chalcopyrite ZnSiP2 (space group I-42d), -0.8% uniaxial strain along [100]
functional: r²SCAN
average lattice thermal conductivity at 300 K: 27.61 W/m-K
κL (⊥ c, 300 K): 26.66 W/m-K
c-axis component of the lattice thermal conductivity tensor at 300 K: 29.51 W/m-K
isotropic average of the lattice thermal conductivity tensor at 300 K in the absence of isotopic disorder: 28.67 W/m-K

2H delafossite cuprous aluminate
functional: PET-OMat-S (machine-learned potential)
average lattice thermal conductivity at 300 K: 45.51 W/m-K
κL (⊥ c, 300 K): 44.43 W/m-K
c-axis component of the lattice thermal conductivity tensor at 300 K: 47.66 W/m-K
isotropic average of the lattice thermal conductivity tensor at 300 K in the absence of isotopic disorder: 46.08 W/m-K
experiment: CuAlO2 (delafossite, R-3m): thermal conductivity 3.5 W/(m K) (298 K), thermal conductivity 3.5 W/(m K) (298 K, bulk material)

Be₃CdSe₄ (space group No. 215)
functional: PBEsol
average lattice thermal conductivity at 300 K: 14.30 W/m-K
isotropic average of the lattice thermal conductivity tensor at 300 K in the absence of isotopic disorder: 15.44 W/m-K

Na3OI (space group Pm-3m)
functional: PET-MAD-S 1.6 (machine-learned potential)
average lattice thermal conductivity at 300 K: 1.966 W/m-K
isotropic average of the lattice thermal conductivity tensor at 300 K in the absence of isotopic disorder: 1.966 W/m-K

chalcostibite copper antimony disulfide, P = 6 GPa
functional: PET-OMat-S (machine-learned potential)
average lattice thermal conductivity at 300 K: 3.486 W/m-K
isotropic average of the lattice thermal conductivity tensor at 300 K in the absence of isotopic disorder: 3.502 W/m-K
experiment: CuSbS2 (Pnma) at ambient pressure: thermal conductivity 1.5 W/(m K) (300 K)

AlB₃N₄ (space group No. 215), [111] axis strained uniaxially by +3%
functional: PET-OMAD-S (machine-learned potential)
average lattice thermal conductivity at 300 K: 101.9 W/m-K
κL (⊥ c, 300 K): 108.6 W/m-K
c-axis component of the lattice thermal conductivity tensor at 300 K: 88.60 W/m-K
isotropic average of the lattice thermal conductivity tensor at 300 K in the absence of isotopic disorder: 106.7 W/m-K

ZnCdSe₂ (space group No. 156), periodic 4/4 multilayer
functional: r²SCAN
average lattice thermal conductivity at 300 K: 4.072 W/m-K
κL (⊥ c, 300 K): 4.562 W/m-K
c-axis component of the lattice thermal conductivity tensor at 300 K: 3.093 W/m-K
isotropic average of the lattice thermal conductivity tensor at 300 K in the absence of isotopic disorder: 4.191 W/m-K

Ga₂AlP₂As (space group No. 119), P = 3 GPa
functional: PET-OMat-S (machine-learned potential)
average lattice thermal conductivity at 300 K: 27.75 W/m-K
κL (⊥ c, 300 K): 30.63 W/m-K
isotropic average of the lattice thermal conductivity tensor at 300 K in the absence of isotopic disorder: 28.18 W/m-K

Cd₃ZnS₄ (space group No. 215)
functional: r²SCAN
average lattice thermal conductivity at 300 K: 10.35 W/m-K
isotropic average of the lattice thermal conductivity tensor at 300 K in the absence of isotopic disorder: 10.95 W/m-K

calcium nitride fluoride (space group No. 166)
functional: PET-MAD-S 1.6 (machine-learned potential)
average lattice thermal conductivity at 300 K: 6.563 W/m-K
κL (⊥ c, 300 K): 7.952 W/m-K
c-axis component of the lattice thermal conductivity tensor at 300 K: 3.785 W/m-K
isotropic average of the lattice thermal conductivity tensor at 300 K in the absence of isotopic disorder: 6.642 W/m-K

diamond-cubic germanium (space group No. 227), P = 2 GPa
functional: r²SCAN
average lattice thermal conductivity at 300 K: 65.78 W/m-K
isotropic average of the lattice thermal conductivity tensor at 300 K in the absence of isotopic disorder: 74.67 W/m-K
experiment: Ge (Fd-3m) at ambient pressure: thermal conductivity 0.63 W/(cm K)

3R-YCuO₂, sheared by +3% between the [11-20] and [1-100] axes
functional: PBEsol
remark: doubtful: differences from other cells or methods may come from unequal k-meshes, smearings or other settings
average lattice thermal conductivity at 300 K: 15.95 W/m-K
κL (⊥ c, 300 K): 14.70 W/m-K
c-axis component of the lattice thermal conductivity tensor at 300 K: 18.45 W/m-K
isotropic average of the lattice thermal conductivity tensor at 300 K in the absence of isotopic disorder: 16.15 W/m-K

Mg₃ZnSe₄ (space group No. 215)
functional: r²SCAN
average lattice thermal conductivity at 300 K: 15.23 W/m-K
isotropic average of the lattice thermal conductivity tensor at 300 K in the absence of isotopic disorder: 16.27 W/m-K

cadmium metasilicate (space group No. 148)
functional: PET-OMat-S (machine-learned potential)
average lattice thermal conductivity at 300 K: 6.818 W/m-K
κL (⊥ c, 300 K): 7.493 W/m-K
c-axis component of the lattice thermal conductivity tensor at 300 K: 5.469 W/m-K
isotropic average of the lattice thermal conductivity tensor at 300 K in the absence of isotopic disorder: 6.940 W/m-K

GaAl5N6 (space group P3m1), -2% uniaxial strain along [0001]
functional: PET-OMat-S (machine-learned potential)
average lattice thermal conductivity at 300 K: 121.2 W/m-K
κL (⊥ c, 300 K): 149.1 W/m-K
c-axis component of the lattice thermal conductivity tensor at 300 K: 65.37 W/m-K
isotropic average of the lattice thermal conductivity tensor at 300 K in the absence of isotopic disorder: 125.2 W/m-K

rocksalt magnesium selenide (space group No. 225)
functional: PET-OMAD-S+D3(BJ) (machine-learned potential)
average lattice thermal conductivity at 300 K: 14.20 W/m-K
isotropic average of the lattice thermal conductivity tensor at 300 K in the absence of isotopic disorder: 14.80 W/m-K